HSE06 hybrid DFT gives TiSi₂O₆ in #5 a computed electronic band gap of 6.14 eV.

r2SCAN meta-GGA gives the (102) face of Ta₂Co₂GaAs in #122 (no spin) a WF of 4.36 eV.

HSE06 with spin-orbit coupling predicts that BiO2 in Pna21 has an Eg (HSE06+SOC) of 2.22 eV, a VB-edge spin splitting Δv from HSE06 of 0.000 meV, a linear spin-splitting coefficient at the valence band maximum (HSE06) of 0.03 eV Å, a Rashba character of the spin texture around the valence band maximum in HSE06 of 0.00 %, a HSE06 spin splitting at the conduction band minimum of 0.000 meV and a valley splitting at the valence band maximum (HSE06) of 0.000 meV. Experimentally, BiO2 (C2/c) has a band gap of 2.0 eV (powder).

r2SCAN meta-GGA predicts that Sn2GeO4 in P42/mbc has a shear modulus of elasticity of 17 GPa and a Young's modulus E of 47 GPa.

r²SCAN+rVV10 predicts that Tl2VO4(AsO4) in Amm2 (remark: no self-trapped carrier was found) has an electron self-trapping energy of 0.00 eV.

r2SCAN meta-GGA gives RaMg₂As₂ in #164 a computed electronic band gap of 1.48 eV.

r²SCAN+rVV10 predicts that the (001) face of tin(IV) chloride in #14 has a surface energy σ of 0.11 J/m^2.

RPBE predicts that the (100) face of LiRh₄In₅ in #65 has an energy of hydrogen adsorption with the revised Perdew–Burke–Ernzerhof (RPBE) functional of -0.24 eV.

r2SCAN meta-GGA gives Sc₂V₃C₄ in #87 a theoretical density of 4.73 g/cm^3, an E_hull (compound itself excluded from the hull) of 19 meV/atom, an E_coh per atom of 6.48 eV/atom and an electronic DOS g(EF) of 0.27 per eV per atom.

r2SCAN meta-GGA predicts that HfTi₂Sn₃B₂O₉N₂ in #143 has a shear modulus of elasticity of 24 GPa and a Young's modulus E of 60 GPa.

r2SCAN meta-GGA predicts that FeGaCrO₄ in #91 (remark: the magnetic order is undecided) has a maximum magnetic moment on an individual atom of 3.27 μB, a saturation magnetic polarisation Js of 0.16 T and a ferromagnetic stabilization energy relative to the lowest competing magnetic order of -44 meV per magnetic atom.

r2SCAN meta-GGA predicts that Zn₁₂InHfTi₄O₇N₁₁ in #7 has a shear modulus of elasticity of 51 GPa and a Young's modulus E of 137 GPa.

r2SCAN meta-GGA gives the (001) surface of AgSbO3 in C2/m an ionization energy of 5.58 eV.

r2SCAN meta-GGA predicts that the (20-21) face of Mo₂GaN in #194 (remark: perhaps lowered by a distortion) has a surface energy σ of 1.51 J/m^2.

r²SCAN+rVV10 predicts that Zn3BeTe4 in I-42m has a theoretical density of 5.59 g/cm^3, an E_hull (compound itself excluded from the hull) of 6 meV/atom and an E_coh per atom of 2.88 eV/atom.

r2SCAN meta-GGA gives Ac₃AlSe₆ in #36 an atomic volume of 32.2 Å³ per atom.

r2SCAN meta-GGA predicts that GeAs₂O₅ in #60 has an E_form of -1.33 eV/atom.

r²SCAN+rVV10 predicts that Lu₂HfSnS₆ in #43 has an atomic volume of 24.0 Å³ per atom.

r2SCAN meta-GGA predicts that TmIr in Pm-3m (no spin) has a theoretical density of 15.88 g/cm^3 and an electronic DOS g(EF) of 0.344 per eV per atom.

r2SCAN meta-GGA gives Nb₂InB in #63 an atomic volume of 16.4 Å³ per atom.

r2SCAN meta-GGA gives the (210) face of NiPtSi in #62 (no spin) a WF of 5.13 eV.

the study of a defect in HSE06 (in r²SCAN's lattice, along one configuration coordinate) predicts that palladium at the silver position (Pd(Ag)) in AgPN₂ in #122 has a HSE06 full width at half maximum of the defect luminescence band at room temperature of 0.48 eV and a defect HR factor at the HSE06 level of 7.

HSE06 hybrid DFT predicts that TaW2MoTcO15 in P21 has a computed minimum direct energy gap of 1.77 eV.

DFT (PBEsol) gives the (0001) face of NaY₂S₃ in #164 a WF of 1.32 eV.